Computed values

crystal	symmetry	case	functional	volume per atom [Å3/atom]	observed
Na3AlP2	Ibam	-	SCAN+rVV10	21.8	volume = 22.63 Å³/atom (diffraction)
NbW2MoB4	Amm2	-	HSE06	10.5	-
TaW3	Immm	+2% biaxial strain in the (001) plane	PET-OMAD-S (machine-learned potential)	16.4	-
Al5As2P2Sb	R3m, rhombohedral	at 3 GPa	LDA	21.8	-
Hg4Se3Te	R3m	-2.4% biaxial strain in the (11-20) plane	r²SCAN	30.3	-
Na3AgCl3Br	Pm-3m	-	r²SCAN	22.8	-
BCo2ScSi	I4mm, tetragonal	-	SevenNet-l3i5 (machine-learned potential)	11.8	-
BaIn2Se3Te	C2, monoclinic	-2% biaxial strain in the (100) plane	rev-vdW-DF2	32.9	-